La3Ga3Mo2O12 (P1); DFT-r2SCAN; bulk modulus: 110 GPa
Ag2VO2(AsO4) (P-1, no. 2); DFT-r2SCAN; formation energy: -1.42 eV/atom
Te (Pnnm); r²SCAN+rVV10; volume: 37.0 Å³/atom; vs experimental value: Te (P3221): volume = 33.77 Å³/atom (diffraction)
Mg4Zn2As2Te3 (I-4m2, no. 119); r²SCAN+rVV10; bulk modulus: 47 GPa
TiO2 (I4/mmm), (110) surface, on: cation; r²SCAN+U (remark: with the H2O split); adsorption energy of H2O on a metal or metalloid ion: -1.75 eV; adsorption energy of H2O on a metal or metalloid ion less that of NH3: -0.62 eV
La7Sc8ThO24 (Pm, no. 6); DFT-r2SCAN; volume: 13.3 Å³/atom
Th3PaC4 (P4/mmm, no. 123); RPA on RPBE's orbitals, for r²SCAN+rVV10's lowest face; surface energy by the RPA: 1.22 J/m²
Cs3TiS3 (Cmce); DFT-HSE06; calculated least direct gap: 1.70 eV; calculated band gap with spin-orbit coupling: 1.70 eV
AlSbO4 (P-42_1m, no. 113); DFT-HSE06; calculated band gap: 3.72 eV
double perovskite Ba2CoWO6; r²SCAN+U; net magnetic moment: 0.00 μB/atom; vs experimental value: saturation moment per atom = 0.21 μB (in a saturating field, 1.6 K, pulsed-field magnetization)
LaBi2Cu3O3Se3 (Pmmn), (302) surface; DFT-r2SCAN; surface energy: 0.54 J/m2
ScZrW2MoC5 (Pm, no. 6); DFT (LDA); shear modulus: 193 GPa; Young's modulus: 483 GPa
Ti8C7 (P4_332, no. 212); DFT-r2SCAN; density: 4.76 g/cm³; energy above competing phases: -1 meV/atom; cohesive energy: 7.04 eV/atom; states at Fermi level: 0.30 per eV per atom
Pt12AlSn11Te12 (P1); r²SCAN+rVV10; bulk modulus: 112 GPa
CdZn3Se4 (I-42m); r²SCAN+rVV10; bulk modulus: 64 GPa
SrLaInS4 (P21); r²SCAN+rVV10; formation energy: -1.84 eV/atom
ordered CaCd0.75Zn0.25Hf2O6 (Pmc2_1, no. 26); DFT-r2SCAN; density: 7.89 g/cm³; energy above competing phases: 15 meV/atom; cohesive energy: 6.53 eV/atom
BaPtSn (P213); DFT-r2SCAN; formation energy: -0.96 eV/atom
AlTaN2 (P6_3/mmc, no. 194), interstitial H atom (H_i); a hydrogen-like model (on r²SCAN's band mass) (remark: a hydrogen-like estimate); defect's donor level, below the conduction-band bottom: 0.02 eV; defect's deepest level, from the nearer band edge: 0.02 eV
orthorhombic InS; r²SCAN+rVV10; net magnetic moment: 0.00 μB/atom
Heusler Ru2MnSb; DFT-r2SCAN; bulk modulus: 211 GPa
chalcopyrite CdGeAs2 (I-42d, no. 122), neutral vacancy on the Cd sublattice (V_Cd), Cd-rich conditions; DFT-r2SCAN; formation energy: 1.86 eV
Ba8Bi4ScGa3O24 (I4/mmm); DFT-HSE06; calculated band gap: 1.32 eV
AlRhBr2Cl4 (P-1, no. 2); r²SCAN+rVV10; shear modulus: 9 GPa; Young's modulus: 22 GPa